formula & space group & case & theory & remark & result & experiment \\
\hline
BeNaP & #194 & - & r2SCAN meta-GGA & - & unit-cell edge length a 3.677 angstrom; c-axis lattice parameter 8.714 angstrom; density 2.050 g/cm^3; mean nearest-neighbor separation 2.429 angstrom & - \\
Ir2Pb7Sn & #8 & - & r2SCAN meta-GGA & - & unit-cell edge length a 9.410 angstrom; unit-cell edge length b 9.360 angstrom; c-axis lattice parameter 5.988 angstrom; density 12.30 g/cm^3; mean nearest-neighbor separation 2.836 angstrom; β angle of the conventional unit cell 90.38 deg & - \\
AuSbZn & #186 & under biaxial strain of +1.5% in the (0001) plane & GGA-PBEsol & - & unit-cell edge length a 4.377 angstrom; c-axis lattice parameter 7.836 angstrom; density 9.814 g/cm^3; mean nearest-neighbor separation 2.651 angstrom; shortest Zn–neighbor distance in the first coordination shell 2.613 angstrom; maximum distance from Zn to its first-shell neighbors 2.613 angstrom & - \\
Ga3Mg2Mn & #166 & - & r2SCAN meta-GGA & - & unit-cell edge length a 5.415 angstrom; c-axis lattice parameter 11.99 angstrom; density 5.118 g/cm^3; mean nearest-neighbor separation 2.660 angstrom & - \\
Ni3In2 & P-3m1 & - & r2SCAN meta-GGA & - & unit-cell edge length a 4.102 angstrom; c-axis lattice parameter 5.316 angstrom; density 8.698 g/cm^3; mean nearest-neighbor separation 2.501 angstrom & - \\
ordered Hf0.5Zr0.25Ti0.25N & #12 & uniaxial strain ∥ [100]: +1% & r2SCAN meta-GGA & - & unit-cell edge length a 10.59 angstrom; unit-cell edge length b 3.160 angstrom; c-axis lattice parameter 5.479 angstrom; density 10.15 g/cm^3; mean nearest-neighbor separation 2.207 angstrom; shortest Zr–neighbor distance in the first coordination shell 2.269 angstrom & - \\
SrWO4 & P2/c & +3% uniaxial strain along [001] & GGA-PBEsol & - & unit-cell edge length a 5.327 angstrom; unit-cell edge length b 5.727 angstrom; c-axis lattice parameter 5.492 angstrom; density 6.674 g/cm^3; mean nearest-neighbor separation 1.942 angstrom; shortest O–neighbor distance in the first coordination shell 1.786 angstrom & unstrained SrWO4 (scheelite, I41/a): density = 6.354 g/cm³ \\
Cs2TeO2F4 & I4/mmm & at 3 GPa & HSE06 hybrid DFT & doubtful: two programs disagree under PBEsol & unit-cell edge length a 6.030 angstrom; mean nearest-neighbor separation 2.142 angstrom; relative change in volume ΔV/V0 -13.02 % & - \\
AlFe5Ni6 & #71 & uniaxial strain ∥ [001]: -0.75% & GGA-PBEsol & - & unit-cell edge length a 3.544 angstrom; unit-cell edge length b 7.046 angstrom; c-axis lattice parameter 10.45 angstrom; density 8.376 g/cm^3; mean nearest-neighbor separation 2.441 angstrom; shortest Ni–neighbor distance in the first coordination shell 2.417 angstrom & - \\
BaCaP2Zn & #36 & - & r2SCAN meta-GGA & - & unit-cell edge length a 4.220 angstrom; unit-cell edge length b 16.86 angstrom; c-axis lattice parameter 7.001 angstrom; density 4.063 g/cm^3; mean nearest-neighbor separation 2.709 angstrom & - \\
ordered PtSe0.5S0.5 & #123 & - & r2SCAN meta-GGA & - & unit-cell edge length a 3.634 angstrom; c-axis lattice parameter 5.157 angstrom; density 12.22 g/cm^3; mean nearest-neighbor separation 2.569 angstrom & - \\
Ga4GeSb2Te & #42 & I-42m-type ordering & r2SCAN meta-GGA & - & unit-cell edge length a 8.555 angstrom; unit-cell edge length b 8.571 angstrom; c-axis lattice parameter 12.10 angstrom; density 5.410 g/cm^3; mean nearest-neighbor separation 2.537 angstrom & - \\
BaO3Rh & #194 & - & r2SCAN meta-GGA & - & unit-cell edge length a 5.758 angstrom; c-axis lattice parameter 4.982 angstrom; density 6.692 g/cm^3; mean nearest-neighbor separation 2.182 angstrom & - \\
MoSSe3Ta & #164 & external pressure of 8 GPa & r²SCAN+D3(BJ) & - & unit-cell edge length a 3.264 angstrom; c-axis lattice parameter 23.94 angstrom; density 8.207 g/cm^3; mean nearest-neighbor separation 2.488 angstrom; mean distance d_avg of the 6 nearest atoms from the Mo site 2.457 angstrom & - \\
trigonal BaSi2 & #164 & uniaxial strain ∥ [11-20]: +0.8% & r2SCAN meta-GGA & - & unit-cell edge length a 4.053 angstrom; c-axis lattice parameter 5.366 angstrom; density 4.186 g/cm^3; mean nearest-neighbor separation 2.729 angstrom; shortest Si–neighbor distance in the first coordination shell 2.438 angstrom; maximum distance from Si to its first-shell neighbors 2.447 angstrom & BaSi2 (high-pressure form, EuGe2 type, P-3m1): density = 4.26 g/cm³; unstrained BaSi2 (P-3m1): a = 4.065, c = 5.347 Å (polycrystal, powder XRD) \\
GdMn5P3 & #63 & - & PBE+U & - & unit-cell edge length a 3.743 angstrom; unit-cell edge length b 11.92 angstrom; c-axis lattice parameter 10.93 angstrom & - \\